Simulation summary

At the MACE-MPA-0 (machine-learned potential) level, SiGe in Cm (-0.8% biaxial strain in the (010) plane) shows an energy relative to the unstrained cell of 1.438 meV/atom and a mean in-plane stress, positive in tension of -1.338 GPa.
At the GGA-PBEsol level, Hg4CdSeTe4 in R3m shows a formation energy of -0.17 eV/atom.
At the GFN1-xTB (tight binding) level, GaInN2 in P3m1 (-1% (0001) biaxial strain) (remark: without LO-TO splitting) shows a highest zone-center phonon frequency of 471 cm-1.
According to optB88-vdW, cubic perovskite yttrium monoaluminate in Pm-3m has a hole mass (harmonic mean over directions) of 0.754 m_e, a shear modulus (Hill average) of 146.2 GPa, a Young's modulus (Hill average) of 356.7 GPa, an elastic constant C11 of 390.9 GPa and an elastic constant C12 of 122.6 GPa.
According to PET-OMat-S (machine-learned potential), SnGeO4 in P21/c (+1% biaxial (001) strain at constant perpendicular cell length) has an energy relative to the unstrained cell of 2.635 meV/atom and a mean in-plane stress, positive in tension of 3.691 GPa.
At the PET-OMAD-S (machine-learned potential) level, Ti3NbSi2Ge2 in Pmm2 shows a lowest optical phonon at the zone centre (negative if imaginary) of 88.78 cm⁻¹.
According to DFT-LDA, AlInO3 in R3m (remark: doubtful) has a hole mass (harmonic mean over directions) of 1.498 m_e.
According to GGA-PBEsol, Sn3Ge in C2/c (-3.6% biaxial strain in the (001) plane) has a lattice constant a of 6.012 Å, a lattice constant b of 15.44 Å, a lattice constant c of 4.386 Å, a density of 7.434 g/cm³, a mean distance to the nearest neighbour of 2.857 Å and a shortest distance from Ge to its first shell of neighbours of 2.699 Å.
At the PBE+D3(BJ) level, zinc-blende GaAs in F-43m (-1.5% biaxial strain in the (001) plane) shows an energy relative to the unstrained cell of 3.762 meV/atom and a mean in-plane stress, positive in tension of -1.770 GPa.
At the WC level, Zn2SnMgO4 in P3m1 (remark: doubtful: it includes the strain energy of another functional's geometry) shows a formation energy of -1.62 eV/atom.
According to GGA-PBEsol, FeCoNi in P3m1 (on the lattice of FeCoPd) has a mean distance to the nearest neighbour of 2.555 Å and a mean distance from the Ni site to its 12 nearest neighbours of 2.593 Å.
According to PET-OMat-S+D3(BJ) (machine-learned potential), SnTiS3Se in P3m1 (-3% (0001) biaxial strain) has a volume of 20.4 Å³/atom.
At the HSE06@PBE level, Mg2GeO2Se2 in Cm ([010] axis strained uniaxially by -4.5%) shows a calculated band gap of 1.43 eV.
According to PBEsol+D3(BJ), AlBN2 in P3m1 ([11-20] axis strained uniaxially by -1%) has a volume of 8.1 Å³/atom.
At the GGA-PBE level, LaCuOS in P4/nmm (+1.5% biaxial strain in the (110) plane) shows a calculated band gap of 1.70 eV. Experiment gives unstrained LaCuOS (P4/nmm) a band gap of 3.1 eV.
According to GGA-PBEsol, LaPIn2O6 in P-3m1 has a hole mass (harmonic mean over directions) of 2.803 m_e.